DFT results

| Formula | Space group | Method | Remark | Formation energy [eV per atom] | measured |
|---|---|---|---|---|---|
| FeCo2Pt | P4/mmm | RPA@PBEsol | doubtful: it includes the strain energy of another functional's geometry | -0.18 | - |
| Si2C3 | C2/m | DFT-PBEsol | - | 0.59 | - |
| In4BSb5 | Imm2 | DFT-r2SCAN | - | -0.02 | - |
| VNi2Si3 | P-4m2 | r²SCAN+rVV10 | - | -0.35 | - |
| BeCdGe2As4 | I-4 | SevenNet-0 (machine-learned potential) | - | -0.13 | - |
| LaAuAl5 | P4/mmm | DFT-HSE06 | doubtful: it includes the strain energy of another functional's geometry | -0.37 | - |
| YZn2Ge | P4/mmm | DFT-r2SCAN | - | -0.43 | - |
| Sn7Ge6PbSi2 | Pm | DFT (LDA) | - | 0.11 | - |
| LiZn2GaS4 | I-42m | r²SCAN+D4 | - | -1.15 | - |
| YAg2 | I4/mmm | PET-OMAD-S (machine-learned potential) | - | -0.34 | formation enthalpy = -79.8 kJ/mol (high-temperature direct synthesis calorimetry) |
| KNaYScSe4 | P2/m | DFT-PBEsol | - | -1.65 | - |
| LaLu3S8 | P1 | vdW-DF2 | - | -1.91 | - |
| ScGa2AlN4 | Pmm2 | N12 | - | -0.84 | - |
| BaSrZnSi | R3m | r²SCAN+D3(BJ) | doubtful: it includes the strain energy of another functional's geometry | -0.38 | - |
| Ti4MoPd3 | P4/mmm | WC | doubtful: it includes the strain energy of another functional's geometry | -0.47 | - |
| HfTiGeSi3 | C2 | PET-OMat-S (machine-learned potential) | - | -0.45 | - |
| LaIr2B2 | Fddd | r²SCAN+rVV10 | - | -0.83 | - |
| Lu2In2Se5S | Cm | HSE06+D3(BJ) | - | -1.36 | - |
| ZnFeP2O7 | P1 | DFT-PBEsol | - | -1.90 | - |
| Cd4ZnTe5 | I-4m2 | DFT (LDA) | - | -0.36 | - |
| CsScS2O8 | P-3m1 | DFT-PBEsol | - | -2.18 | CsScS2O8 (trigonal, anhydrous alum type, P321): formation enthalpy = -619.4 kcal/mol (298 K, solution calorimetry) |
| scheelite-type yttrium orthovanadate | I4_1/a | DFT-HSE06 | - | -3.16 | - |
| Cs2PbBrI3 | Immm | r²SCAN+SOC | - | -1.52 | - |
| Tl2HSBr | P4mm | DFT-r2SCAN | - | -0.59 | - |